Crystal & Symmetry & Case & Theory & Remark & Result & measured \\
\hline
B2 Ca1 O6 Si1 & R$\bar{3}$, rhombohedral & - & r²SCAN & - & volume 9.4 Å³ per atom & - \\
tin selenide (SnSe) & R$\bar{3}$m, rhombohedral & - & HSE06+D3 & - & volume 26.8 Å³ per atom & SnSe (Fm-3m): volume 27.27 Å³/atom (diffraction) \\
Ni1 Si4 Ta7 & Amm2, orthorhombic & - & a learned potential, harmonic, on a structure that the potential relaxed and DFT didn't & - & lowest optical phonon at Γ (negative if imaginary) by a learned potential 94 cm⁻¹; highest phonon at Γ without the LO shift by a learned potential 455 cm⁻¹; lowest phonon among the waves that double the cell (negative if imaginary) by a learned potential 61 cm⁻¹; most imaginary phonon (negative, or 0 if there is none) by a learned potential 0 cm⁻¹; top of the phonon spectrum by a learned potential 455 cm⁻¹; mean phonon frequency by a learned potential 214 cm⁻¹ & - \\
Li5V3O8 & C2/m & - & r²SCAN+U, quasi-harmonic to first order & - & mean linear thermal expansion at 300 K by r2SCAN+U 15.2 10⁻⁶/K; mean linear thermal expansion from 300 to 1000 K by r2SCAN+U 17.9 10⁻⁶/K; mean Grüneisen parameter at 300 K by r2SCAN+U 1.46; thermal pressure coefficient at 300 K by r2SCAN+U 5.26 MPa/K & - \\
cubic BAs & F-43m & - & r²SCAN & - & electronic permittivity by r2SCAN 9.29 & - \\
Zn3(PO4)2 & P21/c & - & r²SCAN & - & density 4.40 g/cm³; energy above competing phases 17 meV/atom & Zn3(PO4)2 (monoclinic): density 4 g/cm³ (288 K) \\
Mg4(NO3)(OH)5F2 & P1 & - & r²SCAN+rVV10 & - & bulk modulus 34 GPa & - \\
cubic perovskite barium metasilicate & - & - & r²SCAN0, of the electrons alone, at long wavelengths & - & birefringence 0.000; refractive index 1.975 & BaSiO3 (P212121): refractive index 1.67 \\
Hf1 Lu3 N4 & Pm$\bar{3}$m, cubic & spin-orbit: if heavy & Ziman's formula (on r²SCAN's electron-phonon coupling, with PBEsol's spin-orbit correction) & - & rise of the phonon-limited resistivity with temperature at 300 K in r2SCAN, with any correction for spin-orbit coupling 0.440 % per K & - \\
Cl1 S3 Zr2 & R$\bar{3}$m, rhombohedral & - & r²SCAN & - & energy of formation -1.80 eV per atom & - \\
Ge1 S6 W2 & P$\bar{3}$m1, trigonal & - & r²SCAN+rVV10 & - & energy of formation -0.67 eV per atom & - \\
stibioclaudetite (SbAsO$_{3}$) & - & - & r²SCAN+rVV10 & - & shear modulus 19 GPa; Young's modulus 45 GPa & - \\
Be1 Hg1 Te2 & I$\bar{4}$2d, tetragonal & - & r²SCAN & - & electronic permittivity by r2SCAN 9.45 & - \\
Al4 C3 Lu1 N1 & P3m1, trigonal & - & HSE & - & calculated band gap 1.18 eV & - \\
P1 Sn1 Te3 & R$\bar{3}$, rhombohedral & - & HSE06+D3 & - & volume 30.6 Å³ per atom & - \\
BaSe2 & C2/c & - & r²SCANh & - & net moment 0.00 μB per atom & - \\
Sc3Hf3Os4Ir2 & P-3m1 & pair: Ir Os & a learned potential & - & cost of the cheapest exchange of two atoms by a learned potential, in cells that it relaxed and DFT didn't 0.03 eV; height of the lowest other order in the smallest cells, or in any if it lies clearly below the crystal, by a learned potential, in cells that it relaxed and DFT didn't 0.0 meV per atom & - \\
CdBeSe2 & I-42d & carriers: holes & a model fitted to full electron-phonon transport (PBEsol, on bands fitted to HSE06's, with spin-orbit coupling) & - & best power factor with holes, as a mean over directions, by a model fitted to full matrix elements 7.9 μW/(cm K²) & - \\
F4 Sn1 Sr1 & P4/nmm, tetragonal & - & HSE06+D3 & - & highest vibration at Γ, without the longitudinal shift, in HSE06 482 cm⁻¹; share of the strongest infrared line in the strength of all, in HSE06 39 %; strength of the strongest infrared line in HSE06 800 km/mol per formula unit; strength per volume of all the infrared lines in HSE06 22.39 km/mol per Å³; frequency of the strongest infrared line in HSE06 136 cm⁻¹ & - \\
Mg7SiN6 & Ibam & - & r²SCAN & - & net moment 0.00 μB per atom & - \\
InPSe2S2 & P1 & - & r²SCAN+rVV10 & - & shear modulus 13 GPa; Young's modulus 34 GPa & - \\
ordered IrSb$_{2.25}$As$_{0.75}$ & R3, rhombohedral & - & r²SCAN & - & net moment 0.00 μB per atom & - \\
Ge2 O7 Tl6 & P$\bar{3}$, trigonal & - & HSE06 with spin-orbit coupling & - & calculated band gap 2.16 eV & - \\
scandium monosilicide (ScSi) & Pnma, orthorhombic & (110) face & r²SCAN & - & surface energy 1.45 J/m² & - \\
B5 Be1 Zr3 & P$\bar{6}$2m, hexagonal & - & r²SCAN & - & resistivity at 300 K 9.1 μΩ cm & - \\
Al1 O2 Pt2 & P$\bar{3}$m1, trigonal & - & r²SCAN & the magnetic order is undecided & largest atomic moment 0.37 μB; magnetisation 0.20 T; size of the spin polarisation at Fermi level 24 %; lead of parallel spins over the best other order 1 meV per magnetic atom & - \\
cadmium germanium phosphide chalcopyrite & - & - & HSE & - & calculated least direct gap 1.68 eV; calculated band gap with spin-orbit coupling 1.67 eV; density 4.56 g/cm³; energy above competing phases -13 meV/atom & band gap 1.8 eV, band gap 1.8 eV (chalcopyrite, 298 K), density 4.48 g/cm³ (chalcopyrite) \\
Mg1 Na1 Sr1 & P3m1, trigonal & - & r²SCAN & - & shear modulus 9 GPa; Young's modulus 23 GPa & - \\
O6 Rb1 Sb1 W1 & Ima2, orthorhombic & - & HSE & - & calculated least direct gap 4.64 eV & - \\
Mo2 O6 W1 & P$\bar{3}$1m, trigonal & - & r²SCANh & - & volume 10.9 Å³ per atom & - \\
ordered Ga$_{0.6}$Al$_{1.4}$Se$_{3}$ & Cm, monoclinic & gap: HSE06 & Meep, on r²SCAN with the gap of HSE06 & - & mask's difference in best focus between two pitches 8.1 nm; contrast of the mask's dense lines 99.8 % & - \\
Al2 Ge4 O9 & R3, rhombohedral & start: r²SCAN, carriers: holes & G0W0@r²SCAN, with spin-orbit coupling where it matters, at 300 K & - & density-of-states mass of the holes by G0W0 0.77 mₑ & - \\